ZrO2 (Pca21), -0.5% biaxial strain in the (001) plane | GGA-PBEsol | cell parameter a 5.230 Å | lattice constant b 5.025 Å | c-axis lattice parameter 5.087 Å | volumetric mass density 6.122 g/cm^3 | mean nearest-neighbor separation 2.062 Å | shortest O–neighbor distance in the first coordination shell 2.030 Å [measured: ZrO2 (Pca21): a = 5.26, b = 5.068, c = 5.077 Å (diffraction, on the paper's own axes); unstrained ZrO2 (phase not stated): density = 5.76 g/cm³]
Sc4AlGaN6 (C2/m), +0.8% biaxial strain in the (001) plane | GGA-PBEsol | cell parameter a 5.450 Å | lattice constant b 9.245 Å | c-axis lattice parameter 5.395 Å | volumetric mass density 4.711 g/cm^3 | mean nearest-neighbor separation 2.143 Å | shortest N–neighbor distance in the first coordination shell 2.118 Å
CaCr2Nb2O9 (Aea2) | PBE+U | cell parameter a 5.484 Å | lattice constant b 24.37 Å | c-axis lattice parameter 5.510 Å
RuO2 (P42/mnm), +1.2% biaxial strain in the (001) plane | GGA-PBEsol | cell parameter a 4.522 Å | c-axis lattice parameter 3.065 Å | volumetric mass density 7.051 g/cm^3 | mean nearest-neighbor separation 1.949 Å | shortest O–neighbor distance in the first coordination shell 1.949 Å | largest O–ligand distance in the first coordination shell 1.977 Å [measured: unstrained RuO2 (P42/mnm): density = 7 g/cm³; unstrained RuO2 (tetragonal, P42/mnm): a = 4.491, c = 3.106 Å (298 K)]